Computed values

Q: What does r2SCAN+D3(BJ) give for Bi2S3 (bismuth trisulfide) (R-3m)?
A: The volume is 26.1 Å³ per atom.
When Bi2S3 (Pnma) is measured, the volume is 25.36 Å³/atom (diffraction).